First-principles data

Re3B [P6_322]
functional: DFT (r2SCAN)
atomic volume: 13 Å³/atom
experiment: Re3B (Cmcm): volume 12.21 Å³/atom (diffraction)

AlRh2Ni2NaRbSi3 [P4mm]
functional: r²SCAN+rVV10
atomic volume: 18 Å³/atom

CsNa2Ge3S6 [P-1]
functional: HSEsol
atomic volume: 28 Å³/atom

Al5Ba2As5 [P3m1]
functional: DFT (r2SCAN)
atomic volume: 26 Å³/atom

Cu3AgI4 [P-43m]
functional: DFT (r2SCAN)
atomic volume: 29 Å³/atom

Ag2Pd2Hf [Cmcm]
functional: DFT (PBEsol)
atomic volume: 16 Å³/atom

Y3As2O [P4/nmm]
functional: DFT (r2SCAN)
atomic volume: 22 Å³/atom

RuCo3Ta2 [P6_3/mmc]
functional: DFT (r2SCAN)
atomic volume: 13 Å³/atom

AgCuPt2Sr5Sb4Cl2 [P2/m]
functional: r²SCAN+rVV10
atomic volume: 27 Å³/atom

Sc2ON2H2 [P-3m1]
functional: vdW-DF-cx
atomic volume: 10 Å³/atom

tantalum trisulfide (TaS3) [P-1]
functional: r²SCAN+rVV10
atomic volume: 19 Å³/atom
experiment: TaS3 (P21/m): volume 18.55 Å³/atom (293 K, diffraction)

Pt2CuB2 [P-3m1]
functional: DFT (r2SCAN)
atomic volume: 12 Å³/atom